Calculated properties

HfZr2TiO8 (P-42m) ((100) biaxial strain, ε∥ = +1%, ε⊥ = 0) was studied in PET-OMat-S (machine-learned potential), where its energy relative to the unstrained cell equals 3.369 meV/atom and its mean in-plane stress, positive in tension equals 4.761 GPa.
Within DFT-PBEsol, La2NiCuC (P4/mmm) (remark: without LO-TO splitting) is found to have a highest zone-center phonon of 808 cm⁻¹.
Within DFT (LDA), MgCdO2 (R3m) (under 4 GPa) is found to have a lowest optical phonon at the zone centre (negative if imaginary) of 74.69 cm⁻¹.
Within PET-OMat-S (machine-learned potential), BaRu2GeAs (I4mm) is found to have a formation energy of -0.5 eV per atom.
Nb6WPt (I4/mmm) was studied in optB88-vdW, where its density of states within about 0.2 eV of the Fermi level equals 0.800 states/eV per atom.
MoCuAl4 (R-3m) was studied in rMS-RPBEl, where its computed band gap equals 0.0 eV.
Within DFT (r2SCAN), Al3BP3As (Pmm2) is found to have a lattice constant a of 3.710 Å, a lattice constant b of 7.521 Å, a lattice constant c of 5.342 Å, a density of 2.892 g/cm³, a mean distance to the nearest neighbour of 2.211 Å and a shortest distance from As to its first shell of neighbours of 2.395 Å.
SrCaPb2TeSe2S (Pm) was studied in hybrid DFT (HSE06), where its formation energy equals -1.3 eV per atom.
Within CAM-B3LYP, Pb5S3Se2 (R-3m) is found to have a computed smallest direct gap of 3.191 eV.
Bi3O4Cl (P4/mmm) (keeping the Bi3O4Br lattice) was studied in DFT (LDA) (remark: without LO-TO splitting), where its highest zone-center phonon equals 498 cm⁻¹.
La2NiZn (R3m) was studied in DFT-PBEsol, where its bulk modulus equals 30 GPa.
PdTl2F6 (Fm-3m) (under uniaxial strain of -2.25% in the [110] direction) was studied in DFT (r2SCAN), where its volume equals 17 Å³ per atom.
Within r2SCAN+rVV10, rutile SnO2 (P4_2/mnm) (shear strain of +4.5% between the [100] and [001] directions) is found to have an energy relative to the unstrained cell of 7.703 meV/atom and a shear stress of 4.548 GPa.
Within SevenNet-0 (machine-learned potential), SrAg2SiSe4 (I-42m) (remark: without LO-TO splitting) is found to have a highest zone-center phonon of 366 cm⁻¹.
Within PET-OMat-S (machine-learned potential), KNa2CaH5 (Immm) is found to have a lowest optical phonon at the zone centre (negative if imaginary) of -168.0 cm⁻¹.
LaYAgZn (F-43m) was studied in DFT (LDA), where its formation energy equals -0.3 eV per atom.
Ti3C2N (P-3m1) (+1.6% uniaxial strain along [1-100]) was studied in DFT (LDA), where its density of states within about 0.2 eV of the Fermi level equals 0.242 states/eV per atom.
Within HLE16, AlPSeS2 (C2/m) (remark: doubtful) is found to have a hole mass (harmonic mean over directions) of 0.698 m_e.
Measurements on MgF2 (P42/mnm) find a highest zone-centre phonon of 515 cm⁻¹ (polarized Raman scattering at room temperature). Within DFT-PBEsol, rutile MgF2 (remark: without LO-TO splitting) is found to have a highest zone-center phonon of 507 cm⁻¹.
HgB2C8N8 (P-3m1) (-3% equibiaxial strain in (0001)) was studied in PET-MAD-S 1.6+D3(BJ) (machine-learned potential), where its lowest optical phonon at the zone centre (negative if imaginary) equals 23.55 cm⁻¹.
Within DFT-PBEsol, NiAu2In (P4/mmm) (keeping the PdAu2In lattice) is found to have a magnetic moment of 0.0 μB per atom.
Rb2ZnO2 (Ibam) was studied in DFT (r2SCAN) (remark: without LO-TO splitting), where its highest zone-center phonon equals 479 cm⁻¹.
Within DFT-PBEsol, Cs2SnCd2Te4 (C2/m) (on the lattice of Rb2SnCd2Te4) is found to have a lowest optical phonon at the zone centre (negative if imaginary) of 38.66 cm⁻¹, a mean electronic relative permittivity of 8.635 and a long-wavelength refractive index (mean over directions) of 2.939.
WIrTiAl (F-43m) (keeping the NbIrTiAl lattice) was studied in hybrid DFT (HSE06), where its density of states within about 0.2 eV of the Fermi level equals 0.426 states/eV per atom, its spin polarisation near the Fermi level equals -61.02 % and its largest spin moment on one atom equals 1.420 μB.